Simulation summary

According to MACE-MPA-0+D3(BJ) (machine-learned potential), a neutral P-on-As antisite (next to 4 In) in In4GaP3As2 [Cm] (30-atom cell, from the pure elements) has a defect formation energy of -0.10 eV. According to PBE, a (110) slab of B1 LiCl (7.2 Å thick) (remark: doubtful: it includes the strain energy of another functional's geometry) has a surface energy σ of 0.27 J/m^2. At the r2SCAN level, C substituting for N in Hf3N2O3 [Cmcm] (12.5% C) (remark: doubtful) shows a total spin moment ms of the cell of 1 μB and a largest on-site spin moment of 0.441 μB. According to PBE, orthorhombic NaTaO3 [Pnma] has an E_f of -2.67 eV atom⁻¹. In experiments on NaTaO3 (Pnma), the formation enthalpy is -1378 kJ/mol (orthorhombic perovskite, powder, 298 K, oxide melt solution calorimetry with thermochemical cycle). According to SCAN, Lu2ScAlO6 [R3] (remark: doubtful: it includes the strain energy of another functional's geometry) has an E_f of -3.68 eV atom⁻¹. According to PBE+D3(BJ), InGa2Al3P6 [P31m] has a hole effective mass mh* harmonically averaged over directions of 0.305 m0. According to PBEsol, YSc3InN5 [Imm2] has a lattice parameter a of 3.251 Å, a unit-cell parameter b of 4.622 Å and a c-axis length of 16.14 Å. At the PET-OMAD-S (machine-learned potential) level, a (001) slab of NaCl-type AlAs (13.1 Å thick) shows a surface energy σ of 0.49 J/m^2. At the PBEsol level, the (11-20) surface of CuPt-ordered GaAlAs2 [R3m] (6.0 Å film) shows an electron affinity (EA) of 5.01 eV. According to PBE, the Vac_{Se}^{0} defect (site 1 of 4) in ordered CdSe0.8Te0.2 [Cm] (30-atom supercell, referenced to the pure elements) has a defect formation energy of 2.70 eV. According to PET-OMAD-S (machine-learned potential), Ga4Al3P7 [R3m] has an E_f of -0.47 eV atom⁻¹. At the PBEsol level, the (001) surface of rock-salt TiC [Fm-3m] (10.7 Å film) shows a density of states within about 0.2 eV of the Fermi energy of 0.163 states/eV per atom. At the PBEsol level, a neutral As vacancy (next to 1 Al and 3 Ga) in InGa2AlAs4 [P3m1] (32-atom cell) shows a calculated E_LUMO − E_HOMO of 0.000 eV. At the GFN1-xTB (tight binding) level, ordered Si0.125Ge0.875 [R3] shows a mean atomic volume of 22.1 Å^3/atom. According to PBEsol, a neutral H vacancy in Ba2H3NO6 [P-62m] (24-atom cell, from the pure elements) has a defect formation energy of 3.06 eV. According to PBEsol, ordered Mg0.5Zn0.5Sn0.5Ge0.5O3 [R3] has an elastic stiffness coefficient c44 of 44.05 GPa, a highest Gamma-point phonon wavenumber of the calculated cell of 641.3 cm⁻¹, a mixing enthalpy with respect to R3 MgZnSn2O6 and R3 MgZnGe2O6 of 7.739 meV atom⁻¹, a Poisson's ratio from the Hill-averaged bulk and shear moduli of 0.318, a longitudinal sound velocity vl (polycrystalline) of 6.414 km/s and a polycrystalline shear wave velocity of 3.317 km/s. At the PBEsol level, a (110) slab of CsCl-type MnPd (4.3 Å thick) (remark: not the ground state; doubtful: differences from other cells or methods may come from unequal k-meshes, smearings or other settings) shows a largest on-site spin moment of 4.010 μB. At the LDA level, marcasite-type RuSb2 [Pnnm] (remark: doubtful: it includes the strain energy of another functional's geometry) shows an E_f of -0.18 eV atom⁻¹. Experimentally, it has a formation enthalpy of -50.4 kJ/mol, or -0.174 eV per atom (give or take 0.016, by direct synthesis calorimetry). At the HSE06@PBE level, a (11-20) slab of GaBAs2 [R3m] (14.9 Å thick) shows an electron affinity (EA) of 4.11 eV. According to PBE, a (11-20) slab of RhPt [R-3m] (5.5 Å thick) has a work function of 5.11 eV. According to BLYP, Fe6CoPtPd2Ni2 [Cm] has a magnetic moment of 1.63 μB/atom. At the MS2 level, the (110) surface of zinc-blende GaP [F-43m] (9.6 Å film) shows an E_vac − E_VBM of 5.58 eV. Experiment gives the (110) surface of GaP (F-43m) an ionisation energy of 5.95 eV ((110) face). At the optB86b-vdW level, a freestanding sheet of ordered MoS0.5Se1.5 [P2_1/m] (1 monolayer) shows an average electron effective mass of 0.64 m0. At the PBEsol level, a (11-20) slab of WC-type NbN (10.3 Å thick) shows a mean nearest-neighbor separation of 2.149 Å, a slab thickness d between the centres of the outermost atoms of 8.602 Å and a shortest interatomic distance d_min of 2.040 Å.